Simulation summary

* C16H20MnN8O6 in P-1: r2SCAN+rVV10 and HSE06 high-frequency dielectric constant ε∞ 2.85, optical refractive index 1.69, birefringence δ 0.362, reflectance in the transparent region below the gap 0.066, electronic part of the polarisability (αel) 42.3 Å³ per formula unit, ωLO,max 3388 cm-1
* LiSrC3O3N3 in C2/c, at T = 600 K: r2SCAN lattice thermal conductivity (κl) along [100] 1.5 W/mK, b-direction phonon thermal conductivity kph 1.3 W/mK, c-axis phonon thermal conductivity kph 0.92 W/mK
* zircon-type NbBO4: r2SCAN V/N 8.9 Å³/atom; vs expt.: volume 8.81 Å³/atom (diffraction)
* FeGaF6 in R-3, at T = 600 K: r2SCAN+U frequency ω at which the normalized cumulative κL of 100 nm grains reaches 50% 88 cm-1, frequency ω at which the normalized cumulative κL of 100 nm grains reaches 90% 306 cm-1